UCo3B2 (P6/mmm): calculated and measured properties

Volume. Calculations give 10.65 Å³/atom with DFT (r2SCAN) and 10.74 Å³/atom with DFT-PBE. In the lab it is 10.89 Å³/atom (diffraction).

Debye temperature. Calculations give 520 K with DFT (r2SCAN). Measurements give 345 K (calorimetric, T^3 term of low-temperature specific heat).